Calculations on F6 N1 O2 Pt1 [Cmmm] (P = 4 GPa) with rev-vdW-DF2 yield a calculated bandgap of 0.00 eV.
Calculations on TlHBr2 [I4/mcm] with HSEsol yield a calculated bandgap of 3.31 eV.
Calculations on Co2 Fe3 Mn2 [Cm] with DFT-PBEsol yield a length of lattice vector a of 16.01 angstrom, a b lattice parameter of 3.933 angstrom, a cell length c of 2.396 angstrom, a density of 8.749 g/cm^3, a mean nearest-neighbor separation of 2.395 angstrom and a conventional unit-cell parameter β of 95.89 °.
Calculations on Li3 Np1 Se4 [Fmmm] with DFT-HSE06 (remark: doubtful) yield a calculated bandgap of 0.23 eV.
With DFT (LDA), we obtain for Bi1 Nb2 Sb1 Ti2 [I4mm] (remark: doubtful: it includes the strain energy of another functional's geometry) an E_f of -0.09 eV atom⁻¹.
With DFT-HSE06, we obtain for yttrium monosulfide [Fm-3m] (in the unit cell of LaS) a calculated bandgap of 0.00 eV. Experimentally, unstrained YS (Fm-3m) has a band gap of 0 eV (a metal, no gap).
With DFT-PBEsol, we obtain for CuIn2BiSe2 [I-4m2] an E_f of -0.18 eV atom⁻¹.
With MACE-MPA-0 (machine-learned potential), we obtain for Ge1 Hf2 [I4/mcm] (-1.5% uniaxial deformation along [110]) a strain energy per atom of 2.879 meV atom⁻¹ and a uniaxial normal stress (compression negative) of -3.165 GPa.
With DFT-HSE06, we obtain for beta-cristobalite silica [I-42d] (+4.5% shear deformation between [100] and [001]) (remark: doubtful: two programs disagree under PBEsol) a directionally averaged hole effective mass (harmonic mean) of 1.995 m_e.
With vdW-DF2, we obtain for BaSrIrMg [R3m] (+2.4% biaxial strain in the (0001) plane) a density of states within about 0.2 eV of the Fermi energy of 0.724 states/eV per atom and a Fermi velocity averaged over the Fermi surface of 3.871 10⁵ m/s.
Calculations on Ba1 K1 Mo6 S6 [P-6] with optB88-vdW yield a density of states within about 0.4 eV of the Fermi energy of 0.378 states/eV per atom.
Calculations on C12H8O2S [C2/c] (P = 1.5 GPa) with r2SCAN+D3(BJ) yield an atomic volume of 9.4 Å3/atom. In experiments on C12H8O2S (C2/c) at ambient pressure, the volume is 10.61 Å³/atom (173 K, diffraction).